DFT results

compound	symmetry	system	functional	remark	result	measured
FeCo2Ni4Au	Pmm2	-1% biaxial strain in the (100) plane	GGA-PBEsol	-	lattice constant a 3.622 Å; lattice constant b 3.564 Å; lattice constant c 6.957 Å; density 11.20 g/cm³; mean distance to the nearest neighbour 2.450 Å; shortest distance from Ni to its first shell of neighbours 2.425 Å	-
YSi2TaO8	I-4m2	-	SevenNet-l3i5 (machine-learned potential)	-	volume 11.3 Å³/atom	-
Y2Zn17	R-3m	+1.2% uniaxial strain along [0001]	PET-OMat-S (machine-learned potential)	-	energy relative to the unstrained cell 0.890 meV/atom; uniaxial stress, positive in tension 1.456 GPa	-
Ga2PAs	R3m	R3m order with 12% unlike pairs	GGA-PBE	-	density 4.566 g/cm³; mean distance to the nearest neighbour 2.418 Å; lattice constant a 3.992 Å; lattice constant c 77.56 Å	-
SnSSe	P3m1	+2.4% uniaxial strain along [1-100], other dimensions held	PBE+D3(BJ)	-	energy relative to the unstrained cell 4.545 meV/atom; uniaxial stress, positive in tension 2.521 GPa	-
Ce2BiO2	I4/mmm	biaxially strained by -3% in the (100) plane	GGA-PBEsol	-	volume 19.4 Å³/atom	unstrained Ce2BiO2 (I4/mmm): volume 22.35 Å³/atom (diffraction)
PbTiBr6	P312	-	r2SCAN+D3(BJ)	without LO-TO splitting	highest zone-center phonon frequency 243 cm-1	-
BaTi2HfO6	P4/mmm	-	GGA-PBE	-	net magnetic moment 0.01 μB/atom	-
NaAsSe2	R-3m	-	HSE03	-	theoretical smallest direct gap 1.694 eV	NaAsSe2 (gamma, monoclinic Pc): band gap 1.87 eV (powder, 300 K, diffuse reflectance)
MnZn3	Pm-3m	-	WC	not the ground state	net magnetic moment 0.58 μB/atom	-
TiWO5	Pm	-1% biaxial strain in the (001) plane	optB88-vdW	-	hole mass (harmonic mean over directions) 1.841 m_e	-
YGe2SbTe5	P3m1	biaxially strained by -0.75% in the (0001) plane	rev-vdW-DF2	-	lattice constant a 4.243 Å; lattice constant c 17.32 Å; density 6.111 g/cm³; mean distance to the nearest neighbour 2.971 Å; shortest distance from Sb to its first shell of neighbours 2.981 Å; longest distance from Sb to its first shell of neighbours 3.265 Å	-
dwornikite (H2NiSO5)	-	uniaxial strain ∥ [001]: +2%, transverse dimensions constant	SevenNet-0 (machine-learned potential)	-	energy relative to the unstrained cell 1.233 meV/atom; uniaxial stress, positive in tension 1.970 GPa	-
ordered Mg0.25Zn0.75O	P-43m	+3% [001] uniaxial strain	GGA-PBE	-	energy relative to the unstrained cell 2.157 meV/atom; uniaxial stress, positive in tension 2.009 GPa	-
Al2CoCu	P4/mmm	-	PET-OMat-S (machine-learned potential)	-	elastic constant C44 111.3 GPa; Poisson's ratio (Hill average) 0.296; longitudinal speed of sound in a polycrystal 6.230 km/s; transverse speed of sound in a polycrystal 3.355 km/s; elastic Debye temperature 481.3 K	-
Cs3BrI2	P4/mmm	-	LAK	-	hole mass (harmonic mean over directions) 1.099 m_e	-
Ge2Si	C2/m	-	HSE06@PBE	-	theoretical band gap 0.88 eV	-
zincblende GaN	-	-	rev-vdW-DF2	-	hole mass (harmonic mean over directions) 0.309 m_e	GaN (wurtzite, P63mc): hole mass 0.8 m_e (approximate)
SnPbSeTe	Cm	-	GGA-PBEsol	-	volume 29.6 Å³/atom	-
ordered In0.4Al0.6P0.4As0.6	Imm2	-	PET-MAD-S 1.6 (machine-learned potential)	-	formation energy -0.53 eV/atom	-
ordered WReS0.5Se3.5	Pm	-	r2SCAN+D3(BJ)	-	shortest distance from S to its first shell of neighbours 2.354 Å; longest distance from S to its first shell of neighbours 2.399 Å	-
half-Heusler MgCuSb	-	-	GGA-PBE	-	volume 20.4 Å³/atom	volume 19.55 Å³/atom (diffraction)
NiCo2Te4	Fd-3m	-	LDA	without LO-TO splitting	highest zone-center phonon frequency 250 cm-1	-
InGaAlSb3	P3m1	-	PET-MAD-S 1.6 (machine-learned potential)	-	volume 31.1 Å³/atom	-
MgCd2S3	P6_3mc	biaxially strained by -1% in the (10-10) plane	PET-MAD-S 1.6 (machine-learned potential)	-	volume 24.3 Å³/atom	-
Sc3SbSeTe5	Cm	-	GGA-PBEsol	-	theoretical smallest direct gap 0.515 eV	-
Nb4S3Se4Te	P3m1	-	optB88-vdW	-	volume 22.6 Å³/atom	-
ordered Ge0.375Si0.625	P3m1	shear strain of +1.8% between the [1-100] and [11-20] directions	Tersoff (force field)	-	energy relative to the unstrained cell 1.164 meV/atom; shear stress 0.986 GPa	-
pyrochlore Y2Ge2O7	-	-	HSE06@PBE	doubtful: the k-points may have missed a band edge, or a crossing of bands	theoretical band gap 5.07 eV	-
InGaAlAs3	P3m1	-	SevenNet-0 (machine-learned potential)	-	volume 25.6 Å³/atom	-
Ti4CN3	C2/m	+0.8% [100] uniaxial strain	PET-MAD-S 1.6 (machine-learned potential)	-	energy relative to the unstrained cell 0.678 meV/atom; uniaxial stress, positive in tension 2.802 GPa	-
HfCrN2	P-6m2	-	GGA-PBE	-	mean Fermi velocity 1.552 10⁵ m/s	-